Computed values

crystal & symmetry & system & experiment & method & remark & result \\
\hline
α-Cr2O3 & - & at 10 gigapascals & Cr2O3 (R-3c) at ambient pressure: volume = 9.64 Å³/atom (diffraction) & SevenNet-0 (machine-learned potential) & - & volume per atom 9.8 A^3/atom \\
orthorhombic WTiSi2 & Pmc21 & uniaxial [010] strain of -0.75% & - & GGA-PBEsol & - & volume per atom 14.1 A^3/atom \\
orthorhombic Hf3TiO8 & Immm & - & - & PET-OMat-S (machine-learned potential) & - & volume per atom 12.2 A^3/atom \\
K2AuF4 & C2/m & started as C2/m & - & GGA-PBE & doubtful & N(E) within ~0.4 eV of E_F 0.381 states/eV per atom \\
orthorhombic CuTlAl & Fmmm & - & - & PET-MAD-S 1.6 (machine-learned potential) & doubtful: it relaxed to a cell whose proportions differ from the given one's by over 8%; without LO-TO splitting & ω_max(Γ) 412 1/cm \\
GeSi4 & Imma & - & - & GGA-PBE & - & average electron effective mass 0.25 m₀ \\
La2NiSiS6 & P4/mmm & at 5 GPa & - & r²SCAN & - & volume per atom 18.3 A^3/atom \\
rhombohedral GaS & R-3m & uniaxial [1-100] strain of -2% & GaS (3-layer polytype, R-3m): band gap = 2.55 eV (film, room-temperature photoluminescence) & r²SCAN & - & calculated min. direct gap 2.086 eV \\